First-principles data

GGA-PBEsol predicts that FeInO3 (space group R32, no. 155) (P = 4 GPa) has a unit cell dimension a of 5.246 Å, a unit-cell parameter c of 13.89 Å, a crystal density of 6.582 g/cm3, a mean nearest-neighbor separation of 2.009 Å and an average nearest-neighbor distance at the 6-coordinate In site of 2.174 Å. rev-vdW-DF2 predicts that WMoSSe3 (space group P3m1, no. 156) (+3% shear deformation between [1-100] and [11-20]) has a hole eff. mass (directional harmonic avg.) of 0.925 m₀, an E(ε) − E(0) of 4.257 meV/atom and a shear stress τ of 2.286 GPa. GW (G₀W₀@PBE) gives Ge3Si5 (space group P3m1, no. 156) (-0.5% isotropic strain within the (0001) plane) a calculated band-gap energy of 0.82 eV. GGA-PBEsol predicts that akimotoite (MgSiO3) (-1% isotropic strain within the (0001) plane) has a V/N of 8.8 Å³ per atom. In the lab, unstrained MgSiO3 (R-3) shows a volume of 8.75 Å³/atom (diffraction). DFT-LDA gives Ge3Si (space group P-4m2, no. 115) (-3% isotropic strain within the (100) plane) a lowest optical phonon frequency at Γ (imaginary shown as negative) of 82.49 1/cm. PET-MAD-S 1.6 (machine-learned potential) predicts that Th3Al2 (space group P4/mbm, no. 127) (+1.5% isotropic strain within the (001) plane) has a lowest optical phonon frequency at Γ (imaginary shown as negative) of 47.09 1/cm. DFT-LDA gives a freestanding sheet of WS2 (in-plane ε_xx = ε_yy = +3%) (remark: without LO-TO splitting) a highest Γ-point phonon frequency of 427 1/cm. GGA-PBEsol predicts that Mo2BC (space group I-4m2) (+1% biaxial strain in the (001) plane) has a unit cell dimension a of 3.131 Å, a unit-cell parameter c of 16.25 Å, a crystal density of 8.952 g/cm3, a mean nearest-neighbor separation of 2.080 Å, a minimum distance from Mo to its nearest neighbors of 2.284 Å and a longest Mo–neighbour distance in the first coordination sphere of 2.425 Å. In experiments on unstrained Mo2BC (Cmcm), the density is 8.74 g/cm³ (from unit cell). r²SCAN gives Al4HfTiO10 (space group Amm2, no. 38) (+1.2% isotropic strain within the (001) plane) a hole eff. mass (directional harmonic avg.) of 1.118 m₀. GGA-PBEsol predicts that pyrochlore Pb2Ta2O7 (space group Fd-3m) (at 3 GPa) has a calculated lowest direct band-gap energy E_dir of 1.688 eV. GGA-PBEsol predicts that HfTa3O8 (space group Pmmm) (-3% uniaxial strain along [010]) has a unit cell dimension a of 3.042 Å, a length of lattice vector b of 6.688 Å, a unit-cell parameter c of 6.919 Å, a crystal density of 10.02 g/cm3, a mean nearest-neighbor separation of 2.007 Å and a minimum distance from O to its nearest neighbors of 1.971 Å. GW (G₀W₀@PBE) predicts that InAlP2 (space group P3m1) has a calculated band-gap energy of 2.15 eV. In experiments on In0.5Al0.5P (zincblende random alloy, F-43m), the smallest direct gap is 2.6 eV (film, low-temperature optical absorption). GGA-PBEsol predicts that BaSrTi2O6 (space group Imm2, no. 44) (+1.5% isotropic strain within the (001) plane) has a unit cell dimension a of 5.664 Å, a length of lattice vector b of 7.961 Å, a unit-cell parameter c of 5.551 Å, a crystal density of 5.529 g/cm3, a mean nearest-neighbor separation of 2.062 Å and a minimum distance from Ba to its nearest neighbors of 2.716 Å. GGA-PBE gives TaNbC2 (space group P-6m2, no. 187) (-1.2% isotropic strain within the (11-20) plane) a DOS within ~0.2 eV of E_F of 0.822 states/eV per atom, an avg. Fermi velocity v_F of 3.323 10⁵ m/s, an E(ε) − E(0) of 7.008 meV/atom and a half-trace of the in-plane stress tensor (compression negative) of -8.077 GPa. PET-OMat-S (machine-learned potential) gives trigonal BaSi2 (space group P-3m1, no. 164) a V/N of 25.7 Å³ per atom. In the lab, BaSi2 (P-3m1) shows a volume of 25.20 Å³/atom (diffraction). PET-OMAD-S (machine-learned potential) gives tetragonal BaTiO3 (space group P4mm, no. 99) (+0.8% isotropic strain within the (100) plane) (remark: without LO-TO splitting) a highest Γ-point phonon frequency of 531 1/cm. In experiments on unstrained BaTiO3 (P4mm), the highest zone-centre phonon is 515 cm⁻¹ (single crystal, Raman). DFT-LDA predicts that Ta2WMoSe8 (space group Pmm2, no. 25) has a V/N of 20.3 Å³ per atom. PW91 predicts that TiS (space group F-43m, no. 216) (remark: doubtful: it includes the strain energy of another functional's geometry) has a formation energy per atom of -1.01 eV per atom. Experimentally, TiS (P63/mmc) has a formation enthalpy of -65 kcal/mol (298 K). GGA-PBE gives alpha-quartz SiO2 (space group P3221) a structural energy difference relative to the I4/mmm form of -7.43 meV/atom. SCAN gives Y3PbC (space group Pm-3m, no. 221) (remark: doubtful: it includes the strain energy of another functional's geometry) a formation energy per atom of -0.81 eV per atom. GLLB-SC gives ZnAl2O4 spinel (space group Fd-3m) (-3% biaxial strain in the (001) plane) a conduction-band effective mass of 0.40 m₀. PBE+D4 predicts that InBP2 (space group P-4m2, no. 115) (+3% isotropic strain within the (001) plane) (remark: without LO-TO splitting) has a highest Γ-point phonon frequency of 619 1/cm. DFT-LDA gives Hf3NbO8 (space group I-42m, no. 121) (uniaxial [001] strain of -1.5%) (remark: doubtful: the average over energy may be far from the value at the Fermi level itself, and can even change the other way) a DOS within ~0.4 eV of E_F of 0.336 states/eV per atom. PW91 predicts that CdZnTe2 (space group P-4m2, no. 115) (-1% isotropic strain within the (001) plane) has a V/N of 32.1 Å³ per atom. PBE+D3(BJ) gives ZrTi3N4Cl4 (space group Cmm2, no. 35) a V/N of 17.3 Å³ per atom. PET-OMAD-S (machine-learned potential) gives Sr2NbWO6 (space group P4/m, no. 83) (P = 8 GPa) a V/N of 12.2 Å³ per atom. GGA-PBEsol gives α-MnTe (space group P63/mmc, no. 194) (-2% isotropic strain within the (0001) plane) an avg. Fermi velocity v_F of 3.297 10⁵ m/s and a largest single-site spin moment (m_max) of 3.971 μB. Experimentally, unstrained MnTe (NiAs type, P63/mmc) has an ordered moment of 5 μB (for Mn). GGA-PBEsol predicts that HfSnO4 (space group Cmmm) (-0.8% biaxial strain in the (010) plane) has a V/N of 12.1 Å³ per atom. GGA-PBEsol predicts that HfN (space group P-6m2, no. 187) has a DOS within ~0.2 eV of E_F of 0.756 states/eV per atom, an avg. Fermi velocity v_F of 3.464 10⁵ m/s, a VRH shear modulus G of 147.0 GPa, a Hill Young's modulus E_H of 369.9 GPa, an energy relative to the rock-salt phase of 395.9 meV/atom and a Poisson's ratio ν_H in the Hill approximation of 0.258. When HfN (Fm-3m) is measured, the Poisson's ratio is 0.28 (sound velocity). When HfN (cubic, Fm-3m) is measured, the shear modulus is 202 GPa. When HfN (rock salt, Fm-3m) is measured, the Young's modulus is 411 GPa. PBE+U gives Rb2MnO3 (space group Cmce, no. 64) a V/N of 20.2 Å³ per atom. GGA-PBEsol predicts that CoCuNiSn (space group F-43m, no. 216) has a DOS within ~0.2 eV of E_F of 0.877 states/eV per atom, an avg. Fermi velocity v_F of 3.473 10⁵ m/s, a spin polarisation near the Fermi level of -24.40 %, a largest single-site spin moment (m_max) of 0.425 μB, a single-crystal elastic constant C11 of 163.3 GPa and a single-crystal elastic constant C12 of 176.2 GPa. GGA-PBE predicts that Al4Sb3As (space group P-43m, no. 215) (fixed Ga4Sb3As cell) has a mean nearest-neighbor separation of 2.592 Å and an average nearest-neighbor distance at the 4-coordinate Al site of 2.644 Å.